First-principles data

Formula & Symmetry & System & Method & Remark & Result & experiment \\
\hline
Al3B2P2As3 & No. 160 & - & AM05 & - & CBM effective mass 0.37 m_0 & - \\
titanium disulfide & - & sheet & DFT-PBE & - & ionization potential 5.76 eV & - \\
HfZrPdPtSi2 & No. 26 & ε_biax = +0.8% in the (010) plane & CHGNet 0.3.0 (machine-learned potential) & - & volume per atom 16.6 Å³/atom & - \\
Pb2SnTiO6 & No. 25 & sheared by +4.5% between the [100] and [010] axes & DFT-PBE & - & CBM effective mass 0.82 m_0 & - \\
ordered Ti0.5Hf0.5Si0.5Ge0.5 & No. 25 & - & DFT-PBEsol & - & D(E) averaged from about 0.2 eV below to about 0.2 eV above E_F 0.538 states/eV per atom & - \\
CdMg3Se2Te2 & Pm & - & BLYP+D3 & - & harmonic mean of the directional hole effective masses 0.430 m_0 & - \\
Fe5CrO8 & P2/m & - & PBE+U & - & a 6.015 Å; lattice parameter b 5.977 Å; cell length c 8.663 Å; lattice parameter β (conventional cell) 90.40 degrees & - \\
CuCNO & No. 160 & - & DFT-r2SCAN & - & CBM effective mass 0.62 m_0 & - \\
CoRuAl & No. 216 & - & SevenNet-0 (machine-learned potential) & - & volume per atom 16.1 Å³/atom & - \\
CuAu-I ordered In0.5Ga0.5As & No. 115 & ε_[110] = +1.5%, uniaxial & PBE+D3(BJ) & - & volume per atom 26.1 Å³/atom & - \\
Cs2AuInCl6 & Pmn21 & at 8 GPa & HSE06@PBE & - & calculated band gap 2.41 eV & - \\
sodium nitrate & No. 160 & - & GW (G0W0 from PBE) & - & calculated band gap 6.82 eV & - \\
InAl5P6 & No. 156 & - & GW (G0W0 from PBE) & - & calculated smallest direct gap 2.849 eV & - \\
BaPbOS & No. 160 & - & RPBE & - & CBM effective mass 0.30 m_0 & - \\
wolframite-type scandium tantalate & - & ε_biax = -1.5% in the (001) plane & PET-MAD-S 1.6+D3(BJ) (machine-learned potential) & - & minimum optical phonon frequency ω_min at the Γ point (imaginary modes negative) 113.8 cm⁻¹ & - \\
ordered Sn0.125Si0.875C & No. 160 & (0001) plane strained biaxially by +3%, remaining dimensions unchanged & GFN1-xTB (tight binding) & - & CBM effective mass 0.79 m_0 & - \\
MgBe2N2 & No. 164 & - & DFT-PBEsol & - & volume per atom 7.6 Å³/atom & volume = 7.70 Å³/atom (diffraction) \\
WGeSi & Cmcm & +1% biaxial strain in the (010) plane & DFT-r2SCAN & - & longest W–neighbour distance in the first coordination sphere 2.707 Å; out-of-plane strain normal to (010) -0.369 % & - \\
ordered MoTa0.5Nb0.5O4 & No. 35 & ε_biax = -1.5% in the (001) plane & DFT (LDA) & - & volume per atom 11.0 Å³/atom & - \\
GaAlNP & No. 156 & - & DFT-r2SCAN & doubtful & c44 57.05 GPa; Poisson's ratio (Voigt–Reuss–Hill average) 0.333; H_V (empirical estimate) 6.766 GPa; v_L (polycrystal) 6.821 km s⁻¹; aggregate shear-wave velocity V_S 3.413 km s⁻¹; θ_D from the mean sound velocity 459.2 K & - \\
iron monosilicide & No. 221 & - & DFT (LDA) & doubtful & D(E) averaged from about 0.2 eV below to about 0.2 eV above E_F 0.223 states/eV per atom & - \\
gamma′-tetranickel nitride & - & ε_biax = -1% in the (110) plane & DFT-PBEsol & - & D(E) averaged from about 0.2 eV below to about 0.2 eV above E_F 1.518 states/eV per atom; spin polarization near E_F -44.54 %; largest local spin magnetic moment μ_spin 0.653 μB; strain energy 2.194 meV per atom; mean biaxial stress (tension positive) -3.017 GPa & - \\
BaSnO2 & No. 99 & - & rev-vdW-DF2 & without LO-TO splitting & ω_max(Γ) 316 cm⁻¹ & - \\
TiMoCo6 & No. 187 & ε_biax = -2.4% in the (0001) plane & MACE-MPA-0 (machine-learned potential) & - & strain energy 17.76 meV per atom; mean biaxial stress (tension positive) -10.55 GPa & - \\